Computed values

With r2SCANh, we obtain for Pt₂B [P6₃/mmc] a formation enthalpy of -0.23 eV/atom.

As measured, GaTe (C2/m) has a band gap of 1.69 eV. With HSE06+D3, we obtain for monoclinic gallium(II) telluride [C2/m] a theoretical minimum vertical gap between the valence and conduction bands of 1.56 eV.

Experiment gives CuSO4·5H2O (P-1) a = 5.968, b = 6.096, c = 10.637 Å (single crystal, 100 K, single-crystal X-ray diffraction, on the paper's own axes). With DFT (PBEsol), we obtain for CuSO4·5H2O [P-1] a unit cell dimension a of 5.899 angstrom, a b lattice parameter of 5.960 angstrom, a length of lattice vector c of 10.944 angstrom, a lattice angle α of 77.89 deg, a β of 82.21 deg and a γ of 73.64 deg.

With revTPSS, we obtain for Zn₂P₂S₆ (zinc hexathiohypodiphosphate) [C2/m] a V/N of 25.2 Å3/atom.

With r2SCAN+D4, we obtain for C15 ZrCr₂ [Fd-3m] a Cr spin moment of 2.46 μ_B.

With PBE+D3, we obtain for BaY₂ZnO₅ [Pnma] (remark: of the electrons alone, at long wavelengths) a refraction index of 2.13 and a birefringence magnitude of 0.0249.

Experimentally, EuSe (Fm-3m) has an ordered moment of 6.96 μB (NaCl type, for Eu, extrapolated to 0 K). Calculations on rocksalt europium(II) selenide [Fm-3m] with r2SCAN+D4 yield a Eu spin moment of 6.84 μ_B.

Experimentally, TaC (Fm-3m) has a volume of 11.04 Å³/atom (diffraction). Calculations on rocksalt tantalum monocarbide with B3LYP yield a V/N of 11.3 Å3/atom.